- hexagonal Ba$_{3}$Mn$_{2}$TiO$_{9}$ in P6$_{3}$/mmc, #194: HSE theoretical electronic band gap 3.56 eV
- orthorhombic K$_{2}$Na(CO$_{3}$)(HCO$_{3}$)·2H$_{2}$O in Pnma, #62: r2SCAN+SOC valence-band spin splitting Δ$_{v}$ 0.00 meV, coefficient α of the SOC-induced valence-band spin splitting 0.00 eV Å, conduction-electron spin splitting 0.00 meV, conduction band spin splitting parameter α$_{c}$ 0.00 eV Å
- β-Nb$_{3}$Cl$_{8}$ in R-3m, #166: HSE theoretical electronic band gap 1.12 eV [expt.: Nb3Cl8 (P-3m1): optical gap 1.12 eV (100 nm, optical absorption peak)]
- trigonal Ba$_{3}$GaPu$_{2}$O$_{9}$ in P3, #143: r2SCAN+U energy above the hull (EAH) 23 meV atom⁻¹, theoretical density 8.10 g cm⁻³
- La2ZrAg in P4/mmm: r²SCAN avg. Bader charge (La) 0.82 e, avg. Bader charge (Zr) -0.60 e, avg. Bader charge (Ag) -1.04 e
- monoclinic Ag$_{2}$In$_{4}$Ga in C2/m, #12: r²SCAN volume per atom 22.7 Å^3/atom
- tetragonal CsSH in I4/m, #87: r2SCAN+rVV10 energy above the hull (EAH) 0.0 meV atom⁻¹, cohesive energy of the solid 3.04 eV atom⁻¹, theoretical density 3.65 g cm⁻³
- orthorhombic Cs$_{2}$AgZn(SCN)$_{5}$ in Pmn2$_{1}$, #31: r2SCAN shifted to the HSE06 gap threshold energy for direct absorption of 1 per micrometer 4.24 eV, theoretical absorption onset relative to the band gap 0.07 eV, threshold energy for direct absorption of 10 per micrometer 4.85 eV, α$_{direct}$ at λ = 589 nm 0.00 per μm, photovoltaic efficiency limit of a 0.5 μm film from direct optical transitions 0.0 %
- tetragonal Zr$_{2}$MoRu$_{5}$B$_{2}$ in P4/mbm, #127: r²SCAN formation energy per atom -0.60 eV atom⁻¹
- Cu3AuZn3 in P-1: r²SCAN Cu 3d projected DOS at the Fermi level (states/eV per Cu atom) 0.089, Au 5d projected DOS at the Fermi level (states/eV per Au atom) 0.068, Zn 3d projected DOS at the Fermi level (states/eV per Zn atom) 0.007
- orthorhombic BaSrCuSi$_{3}$ in Fmmm, #69: r²SCAN Ba 5p orbital occupancy per atom 6.0, occupied Ba 5p band centre relative to E$_{F}$ -13.34 eV, Cu 3d orbital occupancy per atom 9.8, occupied Cu 3d band centre relative to E$_{F}$ -3.20 eV, Si 3p orbital occupancy per atom 3.5, occupied Si 3p band centre relative to E$_{F}$ -2.58 eV
- MnCo5Ge3 in P63/mcm: r²SCAN volume per atom 11.8 Å^3/atom
- orthorhombic PbIn$_{2}$Te$_{2}$Se$_{2}$ in Cccm, #66: r2SCAN+rVV10 EFG V$_{zz}$ (Pb) -11.8 ×10²¹ V/m², lead electric field gradient (EFG) asymmetry parameter 0.34, EFG V$_{zz}$ (In) -6.52 ×10²¹ V/m², indium electric field gradient (EFG) asymmetry parameter 0.39, In NQCC (absolute value) 122 MHz, In NQR frequency ν$_{NQR}$ (highest line) 20.0 MHz
- monoclinic Mn$_{2}$HfSe$_{6}$ in C2/m, #12: r2SCAN+rVV10 hole effective mass perpendicular to the ab plane 0.48 m_e, m$_{h}$* along a 0.60 m_e, m$_{h}$* along b 0.67 m_e
- monoclinic Ti$_{8}$Mo$_{2}$Ir in C2/m, #12: r²SCAN small-sphere absorption in water over the 400–700 nm range 12 μm²/μm³, small-sphere absorption in water over the 700–1350 nm range 4.4 μm²/μm³
- rhombohedral Mg$_{2}$Co$_{3}$Sn in R-3m, #166: r²SCAN avg. Bader charge (Mg) 1.57 e, avg. Bader charge (Co) -0.78 e, avg. Bader charge (Sn) -0.80 e